Computed values

DFT-HSE06 predicts that AlNS2Cl6 in P21/m has a calculated band gap of 2.83 eV.
DFT-HSE06 predicts that Cl$_{2}$ILu in C2/m, #12 has a calculated band gap of 4.64 eV.
DFT-HSE06 predicts that Br$_{8}$PbRb$_{6}$ in R$\bar{3}$, #148 has a calculated band gap of 4.93 eV.
DFT-HSE06 predicts that Cl$_{6}$InRbV in P$\bar{3}$1c, #163 has a calculated band gap of 2.96 eV.
DFT-HSE06 predicts that C$_{12}$H$_{8}$FN$_{2}$O$_{2}$V in P$\bar{1}$, #2 has a calculated band gap of 3.46 eV.
r2SCAN+rVV10 predicts that Rb3NaS2 in Ibam has a calculated band gap of 2.52 eV.
DFT-r2SCAN predicts that CuKS$_{2}$Zn in Cmme, #67 has a calculated band gap of 2.44 eV.
DFT-r2SCAN gives C$_{4}$OTi$_{5}$ in Immm, #71 a calculated band gap of 0.00 eV.
DFT-HSE06 predicts that AgCl$_{4}$Cu$_{2}$Li in I$\bar{4}$2m, #121 has a calculated band gap of 2.85 eV.
DFT-HSE06 gives half-Heusler BiCuMg in F$\bar{4}$3m, #216 a calculated band gap of 0.00 eV.
DFT-HSE06 predicts that GePtYb in Pnma, #62 has a calculated band gap of 0.00 eV. In experiments on GePtYb (Pnma), the band gap is 0 eV (a metal, no gap).
DFT-r2SCAN predicts that Ca$_{3}$LiN$_{5}$Si$_{2}$ in C2/c, #15 has a calculated band gap of 2.86 eV.
DFT-HSE06 predicts that CuAlSe2 in P42/m has a calculated band gap of 3.39 eV. Experiment gives CuAlSe2 (I-42d) a band gap of 2.6 eV.
DFT-HSE06 gives LiCePa2Se4 in P2/m a calculated band gap of 0.00 eV.
DFT-HSE06 gives Fr$_{2}$I$_{6}$KSc in Fm$\bar{3}$m, #225 a calculated band gap of 3.53 eV.
DFT-HSE06 predicts that AlSe$_{3}$Y in Pm, #6 has a calculated band gap of 2.43 eV.